- wurtzite GaSb (P63mc), +1% biaxial strain in the (0001) plane, other dimensions held: r2SCAN ΔE vs. the undeformed cell 2.059 meV atom⁻¹, average in-plane normal stress (+ tensile, − compressive) 1.332 GPa
- ordered Ga0.5Al0.5N (P3m1, #156): PBE (remark: without LO-TO splitting) top zone-centre optical mode 685 cm-1
- CaSnSe2Te, nanosheet: r2SCAN density of states N(E) averaged over approximately E_F ± 0.2 eV 0.837 states/eV per atom
- Ni5Al3 (Cmmm, #65), under biaxial strain of -2% in the (001) plane: EAM (force field) V/N 11 Å^3/atom
- Cs2SnBr6 (Fm-3m): PET-MAD-S 1.6 (machine-learned potential) Voigt–Reuss–Hill shear modulus 5.86 GPa, polycrystalline Young's modulus (Hill) 14.93 GPa, elastic stiffness coefficient c11 15.78 GPa, elastic stiffness coefficient c12 8.65 GPa, elastic stiffness coefficient c44 8.17 GPa, Poisson's ratio from the Hill-averaged bulk and shear moduli 0.274
- rock salt LiCl: r2SCAN+D4 V/N 16 Å^3/atom; vs measured: volume = 17.00 Å³/atom (diffraction)
- CdCoO2 (Cmmm, #65): MACE-MPA-0 (machine-learned potential) bulk modulus B_0 133 GPa
- In2BAs3 (P3m1, #156): PBEsol density of states N(E) averaged over approximately E_F ± 0.2 eV 0.069 states/eV per atom
- SnSi7 (Pm), +0.75% biaxial strain in the (100) plane: PET-OMat-S (machine-learned potential) (remark: without LO-TO splitting) top zone-centre optical mode 483 cm-1
- SnGeSi2O8 (Pm), -1.5% biaxial strain in the (100) plane: rigid-ion Morse (force field) ΔE vs. the undeformed cell 6.349 meV atom⁻¹, average in-plane normal stress (+ tensile, − compressive) -7.278 GPa
- TiSi (Cmmm, #65): PBEsol maximum first-shell Si–neighbour separation r_max 2.803 Å
- alpha′-Ag3In (Pm-3m): r2SCAN density of states N(E) averaged over approximately E_F ± 0.2 eV 0.286 states/eV per atom, average v_F 13.05 10⁵ m/s
- VAg3 (Pm-3m, #221), uniaxially strained by -1% along [111]: PBE magnetization M 0.9 μB/atom
- Sr2PbGeO6 (P4/mmm, #123): PBEsol density ρ 6.926 g/cc, average nearest-neighbor distance 2.103 Å, unit cell dimension a 4.061 Å, unit cell dimension c 8.013 Å, average nearest-neighbor distance at the 6-coordinate Ge site 1.958 Å
- Ag2Se (I4/mmm, #139), +1% biaxial (001) strain at constant perpendicular cell length: PET-OMat-S (machine-learned potential) (remark: without LO-TO splitting) top zone-centre optical mode 69 cm-1
- TiTaCSi (R3m, #160): PBE density ρ 8.184 g/cc, average nearest-neighbor distance 2.291 Å, unit cell dimension a 3.078 Å, unit cell dimension c 19.95 Å, average nearest-neighbor distance at the 3-coordinate Ti site 2.109 Å